Calculated properties

rVV10 run on Pt2ZrS4Te2 (space group P3m1, trigonal) (remark: without LO-TO splitting) finished: ω_max(Γ) = 303 cm⁻¹
HSEsol run on NbPt2 (space group Immm) (remark: without LO-TO splitting) finished: ω_max(Γ) = 207 cm⁻¹
DFT-HSE06 run on ZrTa2C2 (space group Immm, orthorhombic) (remark: without LO-TO splitting) finished: ω_max(Γ) = 666 cm⁻¹
rVV10 run on Hf2TiSSe5 (space group Cm), at 1.5 GPa (remark: without LO-TO splitting) finished: ω_max(Γ) = 288 cm⁻¹
DFT-PBEsol run on Zn2Sn2As3Sb (space group C2, monoclinic), (001) plane strained biaxially by -2.4% (remark: without LO-TO splitting) finished: ω_max(Γ) = 243 cm⁻¹
PET-MAD-S 1.6 (machine-learned potential) run on ScPt2Zn (space group I4/mmm, tetragonal) (remark: without LO-TO splitting) finished: ω_max(Γ) = 264 cm⁻¹
HSE12 run on CdSe (space group Fm-3m), +2% biaxial strain in the (001) plane, other dimensions held (remark: without LO-TO splitting) finished: ω_max(Γ) = 86 cm⁻¹; vs experiment: unstrained CdSe (wurtzite, P63mc): zone-centre TO phonon 172 cm⁻¹ (E1 (E perpendicular to c))
DFT-HSE06 run on Sr2Sn4Te5S (space group C2/m, monoclinic) (remark: without LO-TO splitting) finished: ω_max(Γ) = 221 cm⁻¹
DFT-PBEsol run on Mg7HgO8 (space group Cmmm, orthorhombic) (remark: without LO-TO splitting) finished: ω_max(Γ) = 625 cm⁻¹
PET-OMat-S (machine-learned potential) run on Ti2V2CN3 (space group Imm2, orthorhombic) (remark: without LO-TO splitting) finished: ω_max(Γ) = 682 cm⁻¹
MACE-MPA-0 (machine-learned potential) run on Ru3Pt2Ni (space group P4/mmm, tetragonal), (100) plane strained biaxially by +1.5% (remark: without LO-TO splitting) finished: ω_max(Γ) = 190 cm⁻¹
rVV10 run on HfSn2SSe5 (space group P3m1, trigonal) (remark: without LO-TO splitting) finished: ω_max(Γ) = 295 cm⁻¹
DFT-r2SCAN run on MgHgSn2As3P (space group P1, triclinic) (remark: without LO-TO splitting) finished: ω_max(Γ) = 343 cm⁻¹
AM05 run on NiAs-type baria, (10-10) plane strained biaxially by -1% (remark: without LO-TO splitting) finished: ω_max(Γ) = 433 cm⁻¹; vs experiment: unstrained BaO (Fm-3m): highest zone-centre phonon 146 cm⁻¹ (infrared TO mode)
rVV10 run on C4N6 (space group Cmce, orthorhombic), 6 GPa (remark: without LO-TO splitting) finished: ω_max(Γ) = 2292 cm⁻¹
r2SCAN+rVV10 run on HfTa2S4Se2 (space group P-3m1, trigonal) (remark: without LO-TO splitting) finished: ω_max(Γ) = 357 cm⁻¹